O6 Pt1 Sr2 V1 [Fm3̄m, No. 225]; PET-OMAD-S (machine-learned potential) (remark: without LO-TO splitting); highest Γ-point phonon frequency: 691 cm⁻¹
Ag1 Rh1 Ru6 [P2/m, No. 10]; MACE-MPA-0 (machine-learned potential) (remark: without LO-TO splitting); highest Γ-point phonon frequency: 229 cm⁻¹
C1 S2 [P4₂/mnm, No. 136], under an applied pressure of 2 GPa; LDA (remark: without LO-TO splitting); highest Γ-point phonon frequency: 1529 cm⁻¹; vs expt.: C1 S2 (Cmce) at ambient pressure: highest zone-centre phonon 1530 cm⁻¹ (ATR infrared)
SnO2 [P-3m1]; rev-vdW-DF2 (remark: without LO-TO splitting); highest Γ-point phonon frequency: 484 cm⁻¹; vs expt.: SnO2 (rutile, P42/mnm): highest zone-centre phonon 782 cm⁻¹ (single crystal, B2g, Raman active)
Cu3 V1 [Pm3̄m, No. 221]; HSE06 (remark: without LO-TO splitting); highest Γ-point phonon frequency: 245 cm⁻¹
As2 Na2 Th1 [P3̄m1, No. 164]; MACE-MPA-0 (machine-learned potential) (remark: without LO-TO splitting); highest Γ-point phonon frequency: 191 cm⁻¹
C1 O2 [P4₂/mnm, No. 136], under an applied pressure of 3 GPa; HSE06+D3 (remark: without LO-TO splitting); highest Γ-point phonon frequency: 2440 cm⁻¹; vs expt.: C1 O2 (alpha-C1 O2 (cubic), Pa-3): highest zone-centre phonon 2344 cm⁻¹ (film, 65 K, infrared transmission spectroscopy)
Cs2 O4 U1 [Cmmm, No. 65]; r2SCAN (remark: without LO-TO splitting); highest Γ-point phonon frequency: 693 cm⁻¹
C₈H₅NiS₅ [P2₁, No. 4]; r2SCAN+D3(BJ) (remark: without LO-TO splitting); highest Γ-point phonon frequency: 3254 cm⁻¹
FeBi6O12 [R-3]; CHGNet 0.3.0 (machine-learned potential) (remark: without LO-TO splitting); highest Γ-point phonon frequency: 526 cm⁻¹
Al3 Ga2 N3 P2 [R3m, No. 160]; SevenNet-0 (machine-learned potential) (remark: without LO-TO splitting); highest Γ-point phonon frequency: 677 cm⁻¹
F5 K2 Na1 O1 Sn1 [I4mm, No. 107]; SevenNet-l3i5 (machine-learned potential) (remark: without LO-TO splitting); highest Γ-point phonon frequency: 732 cm⁻¹
Al1 Na1 S2 [P3̄m1, No. 164]; r2SCAN (remark: without LO-TO splitting); highest Γ-point phonon frequency: 452 cm⁻¹
SrGa2 [P6/mmm], +4.5% uniaxial strain along [1-100], other dimensions held; r2SCAN (remark: without LO-TO splitting); highest Γ-point phonon frequency: 206 cm⁻¹
Ti3Ta7 [C2/m]; PET-MAD-S 1.6 (machine-learned potential) (remark: without LO-TO splitting); highest Γ-point phonon frequency: 214 cm⁻¹
Hf4RuAg3 [P4/mmm]; PBEsol (remark: without LO-TO splitting); highest Γ-point phonon frequency: 176 cm⁻¹